Simulation summary

At the HSE level, WNi3Cd2 [P4/mmm] shows a calculated band gap E_g of 0.00 eV.

At the GGA-PBEsol level, NbVO5 [Pmn21] (+0.8% biaxial strain in the (001) plane) shows an ε(0) of 101.8.

At the rVV10 level, GeS [P4/nmm] shows a cell volume per atom of 21.5 Å3/atom. Experiment gives GeS (Pnma) a volume of 20.48 Å³/atom (diffraction).

At the HSE level, MgSeO4 [I-4] shows a cell volume per atom of 19.2 Å3/atom.

According to HISS, TaNb2Si2 [P4/mbm] has a DOS near E_F (about ±0.2 eV) of 0.426 states/eV per atom.

According to GGA-PBEsol, GaNbO4 [Pnc2] (remark: without LO-TO splitting) has a highest Γ-point phonon frequency of 835 cm-1.

According to AM05, CaHfSb2 [R3m] (remark: without LO-TO splitting) has a highest Γ-point phonon frequency of 192 cm-1.

According to vdW-DF2, monoclinic HfO2 [P21/c] (at 6 GPa) has a cell volume per atom of 11.9 Å3/atom. Experimentally, HfO2 (P21/c) at ambient pressure has a volume of 11.53 Å³/atom (diffraction).